DFT results

compound  space group  system  method  remark  result  observed
pyrite-type nickel disulfide  -  Sn substitutional on Ni, sublattice concentration 1/8  SCAN  doubtful: it includes the strain energy of another functional's geometry  substitution energy 1.60 eV  -
CrAu4  #87  (110) surface, 9.3 Å thick  RPBE  doubtful: it includes the strain energy of another functional's geometry  surface energy 1.09 J/m2  -
Mg4PBr5  #189  (10-10) surface, 20.4 Å thick  PBE0@PBE  -  calculated smallest direct gap 3.987 eV  -
lithium cyanamide  #139  (100) surface, 5.6 Å thick  PBE  -  surface energy 0.36 J/m2  -
ordered Mg0.2Hg0.8Te  #119  (100) surface, 6.9 Å thick  PBE  -  electron affinity 3.75 eV  -
yttrium nitride  #194  O substitutional on N, sublattice concentration 1/24  r2SCAN  -  lattice constant a 4.012 Å; lattice constant c 4.904 Å; mean distance from the doped site to its 5 nearest neighbours 2.405 Å; change in volume per atom -0.306 %  -
Ta2VN3  #174  -  AM05  -  density of states within about 0.4 eV of the Fermi level 0.283 states/eV per atom  -
Bi7As  #160  -  PET-MAD-S 1.6 (machine-learned potential)  -  volume 35.1 Å³/atom  -
TlGeF3  #11  -  rev-vdW-DF2  -  lattice constant a 4.791 Å; lattice constant b 5.910 Å; lattice constant c 7.221 Å; density 5.623 g/cm³; mean distance to the nearest neighbour 2.070 Å; β of the conventional cell 105.2 °  -
SnSi2Ge3  I-4m2  neutral Sn-on-Si antisite, under +1% of biaxial strain in the (001) plane, 54-atom cell, from the pure elements  LDA  -  formation energy -0.03 eV  -
ordered CdTe0.125Se0.75S0.125  #216  -  PBE  -  hole mass (harmonic mean over directions) 0.142 m_e; energy of mixing from Cd4Se3S and Cd4TeSe3 in the P-43m structure 5.415 meV/atom  -
cristobalite-type boron phosphate  -  Ge substitutional on B, sublattice concentration 1/5  mBJ  -  net spin moment of the cell 1 μB; largest spin moment on one atom 0.412 μB  -
PbFBr  P4/nmm  -  PBEsol  -  lattice constant a 4.141 Å; lattice constant c 7.551 Å; density 7.851 g/cm³; mean distance to the nearest neighbour 2.746 Å; shortest distance between two atoms 2.537 Å  a = 4.18, c = 7.59 Å
MnNbC2  #194  (10-10) surface, 9.8 Å thick  PBE  doubtful  density of states within about 0.2 eV of the Fermi level 0.620 states/eV per atom  -
ordered CsBr0.5I0.5  #123  -  PBE  -  mean electron effective mass 0.29 m_e  -
Nb3B2  #127  (100) surface, 6.2 Å thick  PBE  -  mean distance to the nearest neighbour 2.135 Å; distance between the film's outermost nuclei 4.930 Å; shortest distance between two atoms 1.758 Å  -
SnSSe  P3m1  -  HSE06@PBE  -  calculated widest gap near the Fermi level 0.920 eV; calculated gap between filled and empty levels 0.920 eV  SnSSe (alloy, P-3m1): band gap 1.59 eV (nanostructure, diffuse reflectance)
V2ZnAl  #123  (110) surface, 7.3 Å thick  PBEsol  -  calculated band gap 0.00 eV  -
Ge2Se3S  C2  -  PBEsol  -  density 4.407 g/cm³; mean distance to the nearest neighbour 2.306 Å; lattice constant a 10.94 Å; lattice constant b 5.796 Å; lattice constant c 5.697 Å; β of the conventional cell 120.3 °  -
Heusler ScCu2In  #225  Pt substitutional on Cu, sublattice concentration 1/16  MACE-MPA-0 (machine-learned potential)  -  substitution energy -1.31 eV  -
ordered AlP0.25As0.75  #160  O substitutional on P, sublattice concentration 1/4  r²SCAN0  doubtful  net spin moment of the cell 0.500 μB; largest spin moment on one atom 0.092 μB  -
Zr3CN2  P-1  Si substituting for C, 1 in 4  PBE  -  substitution energy 3.48 eV  -
rutile-type silica  -  (001) surface, 5.4 Å thick  PBEsol  -  ionization energy 7.98 eV  SiO2 (amorphous): ionisation energy 9.4 eV
NbMo2S3Se3  #8  two-dimensional structure, N = 2 layers  LDA  -  density of states within about 0.2 eV of the Fermi level 0.433 states/eV per atom  -